[PW91] aluminum orthotantalate (space group P-4m2), at 8 gigapascals: computed band gap = 3.13 eV
[GGA-PBE] Cu4O3 (space group I41/amd): density of states within about 0.4 eV of the Fermi energy = 0.447 states/eV per atom, spin polarisation in the vicinity of the Fermi level = 3.93 %, maximum local spin moment = 0.286 Bohr magnetons [experiment: ordered moment 0.46 μB (for Cu, on Cu²⁺, the only magnetic site, by neutron diffraction, on a natural single crystal)]
[GW (G0W0 from PBE)] InGa3Al2P6 (space group Pm), under uniaxial strain of +1% in the [010] direction: computed band gap = 2.17 eV
[PET-OMAD-S (machine-learned potential)] w-BN (space group P63mc), +3.38% shear strain between [1-100] and [11-20]: lowest optical phonon frequency at Γ (imaginary shown as negative) = 441.8 cm-1
[GW (G0W0 from PBE)] Sn4S2TeSe (space group Pm): computed band gap = 0.83 eV
[SCAN] SnCdSSe, sheet (remark: doubtful): electron affinity χ = 3.51 eV
[r2SCAN meta-GGA] Ba3ZrTi2O9 (space group Amm2), -1% biaxial strain parallel to (001): ΔE vs. the undeformed cell = 3.054 meV per atom, mean in-plane stress σ∥ (positive = tensile) = -3.683 GPa
[DFT-LDA] ferrous telluride (space group Cmme), +1.2% biaxial strain parallel to (001): magnetic moment per atom = 0.00 Bohr magnetons per atom
[SCAN] strontium dihydride (space group Fm-3m): mean atomic volume = 16.7 Å³/atom [experiment: SrH2 (Pnma): volume 14.93 Å³/atom (293 K, diffraction)]
[PET-OMat-S (machine-learned potential)] YScN2 (space group P4/mmm), under uniaxial strain of -4.5% in the [100] direction (remark: without LO-TO splitting): highest Γ-point phonon frequency = 505 cm-1
[PBE+U] Mg4Ni6O13 (space group Fmm2): mean atomic volume = 13.4 Å³/atom
[DFT-LDA] CaCu5-type lanthanum pentanickel (space group P6/mmm), at 16 gigapascals (remark: doubtful): magnetic moment per atom = 0.00 Bohr magnetons per atom
[GGA-PBE] SnZrSiO6 (space group P2): formation energy per atom = -2.43 eV atom⁻¹
[GGA-PBE] MnMo3 (space group R-3m): formation energy per atom = 0.11 eV atom⁻¹
[PW91] MnZnS2 (space group Cm), -0.75% biaxial strain parallel to (010): magnetic moment per atom = 0.00 Bohr magnetons per atom
[r2SCAN meta-GGA] aluminum(III) oxide (space group R3m): conduction-band effective mass = 0.38 m0
[PET-MAD-S 1.6 (machine-learned potential)] Si2C3 (space group R3m): mean atomic volume = 9.6 Å³/atom
[PET-MAD-S 1.6+D3(BJ) (machine-learned potential)] HfTiS4 (space group P-3m1), under uniaxial strain of +2.4% in the [0001] direction: mean atomic volume = 21.2 Å³/atom
[GGA-PBEsol] WRu3 (space group Pm-3m): mean atomic volume = 13.9 Å³/atom
[mBJ] Co2SiWO7 (space group Cm): magnetic moment per atom = 0.55 Bohr magnetons per atom
[PW91] sphalerite (zinc monosulfide), under uniaxial strain of +1.6% in the [001] direction: computed Eg (direct) = 1.935 eV [experiment: unstrained ZnS (β, F-43m): band gap 3.6 eV (0 K)]
[MACE-MPA-0 (machine-learned potential)] Ba2RuNbO6 (space group Fm-3m): B0 = 157 GPa
[GGA-PBE] PdNiAs (space group P-62m), +3.6% uniaxial strain along [11-20]: mean atomic volume = 14.3 Å³/atom
[GGA-PBE] Ba2PSbO6 (space group Fm-3m): conduction-band effective mass = 0.38 m0